Simulation summary

We ran PBEsol on ZnHf₅ (space group P6̄2m, No. 189) and found that its electronic density of states near the Fermi level (within about 0.2 eV) is 0.782 states/eV per atom, its modulus of rigidity (Hill average) is 55.95 GPa, its Young's modulus (Voigt–Reuss–Hill average) is 143.5 GPa, its elastic stiffness coefficient c11 is 183.3 GPa, its elastic stiffness coefficient c12 is 62.77 GPa and its elastic stiffness coefficient c13 is 76.00 GPa. When Ag₄La (space group I4/mmm, No. 139) is calculated with r2SCAN+D4+SOC, the electronic density of states near the Fermi level (within about 0.2 eV) is 0.413 states/eV per atom. When Bi₂PbZn (space group I4̄2d, No. 122) is calculated with r2SCAN, the electronic density of states near the Fermi level (within about 0.2 eV) is 0.164 states/eV per atom. We ran WC on Li₅Mg (space group P6̄2m, No. 189) and found that its electronic density of states near the Fermi level (within about 0.2 eV) is 0.465 states/eV per atom. We ran HSE06 on PtNi (space group R-3m) and found that its electronic density of states near the Fermi level (within about 0.2 eV) is 0.290 states/eV per atom, its spin polarization near EF is 1.49 % and its highest spin moment of any atom is 1.177 μB. In the lab, Ni0.5Pt0.5 (alloy, Fm-3m) shows an ordered moment of 0.28 μB (for Ni, magnetic diffuse neutron scattering). When ZnNi₂Sc₃ (space group P4/mmm, No. 123) is calculated with AM05, the electronic density of states near the Fermi level (within about 0.2 eV) is 0.668 states/eV per atom. When Y6AlGaN2 (space group Fm-3m) (+6.75% shear strain between [110] and [001]) is calculated with r2SCAN, the electronic density of states near the Fermi level (within about 0.2 eV) is 0.383 states/eV per atom, the strain energy is 20.84 meV per atom and the shearing stress (τ) is 4.581 GPa. When Mo₄NbTi (space group F4̄3m, No. 216) is calculated with PBEsol, the electronic density of states near the Fermi level (within about 0.2 eV) is 0.811 states/eV per atom, the modulus of rigidity (Hill average) is 61.64 GPa, the Young's modulus (Voigt–Reuss–Hill average) is 169.4 GPa, the elastic stiffness coefficient c11 is 288.9 GPa, the elastic stiffness coefficient c12 is 191.0 GPa and the elastic stiffness coefficient c44 is 71.94 GPa. We ran HSE06 on SnPd₂Ca (space group P4/mmm, No. 123) and found that its electronic density of states near the Fermi level (within about 0.2 eV) is 0.239 states/eV per atom, its ⟨vF⟩ is 8.164 10⁵ m/s, its modulus of rigidity (Hill average) is 25.03 GPa, its Young's modulus (Voigt–Reuss–Hill average) is 68.63 GPa, its elastic stiffness coefficient c11 is 145.2 GPa and its elastic stiffness coefficient c12 is 58.78 GPa. We ran r2SCAN on NiCu₃La₆ (space group Amm2, No. 38) (+1% uniaxial strain parallel to [010]) and found that its electronic density of states near the Fermi level (within about 0.2 eV) is 0.965 states/eV per atom, its strain energy is 0.364 meV per atom and its uniaxial tensile stress (negative in compression) is 0.453 GPa. When Al₂RhTi (space group P6̄m2, No. 187) (cell parameters taken from TiAgAl₂) is calculated with HSE06, the electronic density of states near the Fermi level (within about 0.2 eV) is 0.498 states/eV per atom and the ⟨vF⟩ is 5.819 10⁵ m/s. We ran BEEF-vdW on ordered CoGa₀.₅Al₀.₅ (space group P4/mmm, No. 123) and found that its electronic density of states near the Fermi level (within about 0.2 eV) is 0.634 states/eV per atom, its ⟨vF⟩ is 2.343 10⁵ m/s, its polarization-averaged intraband plasma energy is 3.905 eV, its ħω_p,ab is 4.046 eV, its intraband plasma frequency ωp (E ∥ c) is 3.607 eV and its direction-averaged resistivity scaling figure of merit (ρ0λ) is 16.03 10⁻¹⁶ Ω m². We ran LDA on MoV₄ (space group R3̄m, No. 166) (under 12 GPa pressure) and found that its electronic density of states near the Fermi level (within about 0.2 eV) is 1.290 states/eV per atom. When HfSeTe (space group P6₃mc, No. 186) is calculated with optB88-vdW, the electronic density of states near the Fermi level (within about 0.2 eV) is 0.163 states/eV per atom. When MoP₂ (molybdenum diphosphide) (space group C2/m, No. 12) (+3% biaxial strain parallel to (001), zero out-of-plane strain) is calculated with PBEsol, the electronic density of states near the Fermi level (within about 0.2 eV) is 0.287 states/eV per atom, the strain energy is 33.62 meV per atom and the average in-plane stress (tensile positive) is 11.56 GPa. We ran HISS on CePdP (space group P63/mmc) and found that its electronic density of states near the Fermi level (within about 0.2 eV) is 0.184 states/eV per atom, its spin polarization near EF is 31.29 % and its highest spin moment of any atom is 0.998 μB. We ran r2SCAN on ZrNbCN (space group R3m, No. 160) and found that its electronic density of states near the Fermi level (within about 0.2 eV) is 0.332 states/eV per atom and its ⟨vF⟩ is 6.629 10⁵ m/s. When La2AgIn3 (space group P3m1) (at 3 GPa) is calculated with PBEsol, the electronic density of states near the Fermi level (within about 0.2 eV) is 0.368 states/eV per atom. We ran LDA (VWN) on Cu₃Mg₂Sb (space group R3̄m, No. 166) and found that its electronic density of states near the Fermi level (within about 0.2 eV) is 0.270 states/eV per atom. We ran LDA on Al₃NiPtRh (space group P3m1, No. 156) (-1.5% biaxial strain parallel to (0001)) and found that its electronic density of states near the Fermi level (within about 0.2 eV) is 0.504 states/eV per atom. We ran SCAN+rVV10 on NbHfSe₂Te₂ (space group P3̄m1, No. 164) and found that its electronic density of states near the Fermi level (within about 0.2 eV) is 0.454 states/eV per atom. We ran vdW-DF3-opt1 on Ga₃AlCa (space group I4̄m2, No. 119) and found that its electronic density of states near the Fermi level (within about 0.2 eV) is 0.260 states/eV per atom. We ran r2SCAN-L on Li2RhSb (space group F-43m) and found that its electronic density of states near the Fermi level (within about 0.2 eV) is 0.483 states/eV per atom and its ⟨vF⟩ is 6.550 10⁵ m/s. We ran rev-vdW-DF2 on Ti2PtN (space group R-3m) (on the lattice of Ti2RhN) and found that its electronic density of states near the Fermi level (within about 0.2 eV) is 0.568 states/eV per atom and its ⟨vF⟩ is 3.444 10⁵ m/s.